First-principles data

## Cs7KPd4I24 (I-42m)
HSEsol results
formation energy: -0.90 eV per atom

## SnMoO4 (I4_1md)
r2SCAN meta-GGA results
density: 6.55 g/cm³
energy above competing phases: 72 meV/atom
cohesive energy: 5.29 eV/atom
states at Fermi level: 0.12 per eV per atom

## Ta2Cr3Si (P6_3/mmc)
DFT (PBEsol) results
formation energy: -0.41 eV per atom

## Fe5Ni7 (P4/mmm)
r2SCAN meta-GGA results
shear modulus: 95 GPa
Young's modulus: 245 GPa

## Ti5Rh6Al (Immm), (1 2 1) face
DFT-LDA results
surface energy: 2.39 J/m²

## V3Cr3C (Fd-3m), (1 1 0) face, spin polarisation off
r2SCAN meta-GGA results
surface energy: 3.35 J/m²

## Y7AlNb8O32 (P1)
r²SCANh results
density: 5.46 g/cm³
energy above competing phases: 41 meV/atom

## Ca2ZnWO6 (P21/c), (10-2) surface
r2SCAN meta-GGA results
surface energy: 1.17 J/m²

## Mg3MoO6 (R3)
PET-MAD corrected by r²SCAN, by classical dynamics results
remark: an upper limit
log10 of O's tracer diffusion coefficient (or its upper limit) at 1200 K with 2% of its sites empty, in dynamics under a potential corrected by DFT: -8.40 cm²/s
log ionic conductivity of O (or its upper limit) at 1200 K with 2% of its sites empty: -2.88 log₁₀ of S/cm

## Y2PS (I4_1/amd)
r²SCAN+rVV10 results
mean surface energy of the equilibrium shape: 0.94 J/m²
share of the equilibrium shape on its main form of face: 62 %
flatness of the equilibrium shape: 1
elongation of the equilibrium shape: 1.02
sphericity of the equilibrium shape: 0.81
formation energy of a 5 nm particle: -1.985 eV per atom

## TlBa3OTe (Cmcm), spin polarisation off
r²SCAN+rVV10 results
density: 6.04 g/cm³
cohesive energy: 4.15 eV/atom
states at Fermi level: 0.66 per eV per atom

## rhombohedral bismuth telluride (R-3m)
HSE06 hybrid DFT results
calculated least direct gap: 1.04 eV
calculated band gap with spin-orbit coupling: 0.00 eV
lab value: smallest direct gap = 0.18 eV, band gap = 0.13 eV (trigonal)

## SrIn2As2 (P6_3/mmc), (10-10) face
the study of adsorption in HSE06 (starting from r²SCAN's structures) results
adsorption energy of H by HSE06: -0.09 eV

## Cs2NiAs2 (Cmcm)
HSE06 hybrid DFT results
calculated band gap: 1.57 eV

## Nb3Ru4Zn (P4/mmm)
r2SCAN meta-GGA results
formation energy: -0.35 eV per atom

## Nb6OsPd (Pm-3)
r2SCAN meta-GGA results
formation energy: -0.24 eV per atom

## MnCo4 (I4/m), (121) surface
r2SCAN meta-GGA results
remark: on (121), O next to Co and Mn, H to Co
barrier to splitting adsorbed H2O in r2SCAN: 0.75 eV
barrier to splitting gaseous H2O in r2SCAN: 0.08 eV
energy of H2O's fragments side by side in r2SCAN: -1.43 eV
transition-state energy for splitting H2O in r2SCAN: 0.082 eV

## Ba2MgTe3 (Pnma)
r2SCAN meta-GGA results
electronic permittivity by r2SCAN: 5.78

## Ni13Ga9 (C2/m), (0 0 1) face, spin polarisation off
r2SCAN meta-GGA results
surface energy: 1.80 J/m²

## PrScO3 (Pnma)
HSE06 hybrid DFT results
remark: without LO-TO splitting
highest zone-center phonon: 675 cm⁻¹

## MnAl2 (P4/mmm), (0 0 1) face
r2SCAN meta-GGA results
remark: on (001), next to Al
energy of H2's fragments side by side in r2SCAN: -0.61 eV

## Dy2FeN3 (Immm)
r²SCAN+U results
shear modulus: 122 GPa
Young's modulus: 299 GPa

## V5Ge (Cmmm)
r2SCAN meta-GGA results
magnetic moment: 0.00 μB per atom

## scheelite-type calcium molybdate (I4_1/a), start: r²SCAN
G0W0 from r²SCAN results
least direct gap by G0W0 from r2SCAN: 5.72 eV
excess of the least direct gap over the band gap by G0W0 from r2SCAN: 0.00 eV
lab value: band gap = 3.79 eV (tetragonal scheelite, powder, UV-vis diffuse reflectance)